{"compound": "B2 LuAu", "space_group": "Pm-3m", "system": "+1.5% biaxial strain in the (001) plane", "observed": "unstrained LuAu (Pm-3m): volume = 21.35 Å³/atom (diffraction)", "method": "PBE+D3(BJ)", "volume [A^3/atom]": 21.6}